At the HSE12 level, PtSn4 intermetallic (Ccce, #68) shows a calculated band gap of 0.0 eV. As measured, PtSn4 (Ccce) has a band gap of 0 eV (orthorhombic PtSn4 type, metallic, no gap).
According to PBEsol+DMFT, MnFe3Co intermetallic (I4mm, #107) has a calculated band gap of 0.0 eV.
At the GGA-PBEsol level, CsSrCaO6Br (R3, #146) shows a calculated band gap of 1.3 eV.
According to HSE12s, W2VSnS8 (Imm2) (-0.75% biaxial strain in the (010) plane) has a calculated band gap of 0.0 eV.
At the sX-LDA level, ZrSi3C4 (Amm2, #38) (at the lattice parameters of TiSi3C4) shows a calculated band gap of 1.1 eV.
At the HSE level, Ta4Sb2AsP (P-3m1, #164) (at the lattice parameters of Hf4Sb2AsP) shows a calculated band gap of 0.0 eV.
According to evGW@r²SCAN, In2Al3PAs4 (Imm2, #44) (+1% biaxial strain parallel to (001)) has a calculated band gap of 1.9 eV.
According to AM05, C18H12N4 (P-1, #2) (external pressure of 1 GPa) has a calculated band gap of 1.4 eV.
According to GGA-PBEsol, La2Ir4GaGe3 (P-4m2) (on the lattice of La2Ir4GaSi3) has a calculated band gap of 0.0 eV.
At the LDA level, CuInI4 (copper indium iodide) (C2/m, #12) shows a calculated band gap of 0.0 eV.
According to GGA-PBEsol, Zr3Mo13 intermetallic (Amm2, #38) (at the lattice parameters of V3Mo13) has a calculated band gap of 0.0 eV.
At the r²SCAN-L level, LaWO4 (lanthanum tungsten oxide) (Cmmm, #65) shows a calculated band gap of 0.0 eV.
According to MS1, BaYZn2Ga2 intermetallic (P-3m1, #164) has a calculated band gap of 0.0 eV.
According to HSE, RhSn intermetallic (Pm-3m, #221) has a calculated band gap of 0.0 eV.
According to LDA, CAl4Cl6O (R3m, #160) (external pressure of 2 GPa) has a calculated band gap of 2.2 eV.
At the HSE level, Hf2ZrScNb4 intermetallic (Cmm2, #35) (ordered Cmm2 structure with 0% unlike-atom pairs) shows a calculated band gap of 0.0 eV.
At the GGA-PBEsol level, TaB (tantalum boride) (Fm-3m, #225) shows a calculated band gap of 0.0 eV. Measurements on TaB (Cmcm) find a band gap of 0 eV (a metal, no gap).
At the LDA level, Ga4AlBAs6 (P3m1, #156) (remark: doubtful: the gap is so narrow that the bands may be crossed or inverted) shows a calculated band gap of 0.1 eV.
At the optPBE-vdW level, Au8In intermetallic (I4/mmm, #139) shows a calculated band gap of 0.0 eV.
At the PBEsol+DMFT level, CoPd2PtTe6 (cobalt palladium platinum telluride) (R-3, #148) (external pressure of 1 GPa) shows a calculated band gap of 0.0 eV.
At the GGA-PBEsol level, ordered LaAs0.8Sb0.2 (I4/mmm, #139) shows a calculated band gap of 0.0 eV.
According to HSE, Hg7S3Te4 (R3m, #160) has a calculated band gap of 0.0 eV.
According to HSE, ZnGaNO (Pca21, #29) (uniaxial [100] strain of +3%, laterally clamped) has a calculated band gap of 2.5 eV.
At the LDA level, Hg2PoTe (P4/mmm, #123) (+3% uniaxial deformation along [110]) shows a calculated band gap of 0.0 eV.
According to r²SCAN, YGa4 intermetallic (P21/m, #11) has a calculated band gap of 0.0 eV.
At the r²SCAN+SOC level, HfZr2N2 (hafnium zirconium nitride) (Immm, #71) shows a calculated band gap of 0.0 eV.
According to LAK, CrB-type VB has a calculated band gap of 0.0 eV. When it is measured, the band gap is 0 eV (metallic, no gap).
According to PBEsol+U, PrNiSi (praseodymium nickel silicide) (P4/nmm, #129) has a calculated band gap of 0.0 eV.
According to WC, K2ScInO4 (potassium scandium indium oxide) (P-6m2, #187) has a calculated band gap of 2.5 eV.
According to MS-PBEl, NiPtO3 (nickel platinum oxide) (R-3, #148) has a calculated band gap of 1.8 eV.
At the PBEsol+SOC level, Mn5Au7 intermetallic (C2/m, #12) shows a calculated band gap of 0.0 eV.
At the r²SCAN level, HfNi2Zn (P4/mmm) shows a calculated band gap of 0.0 eV.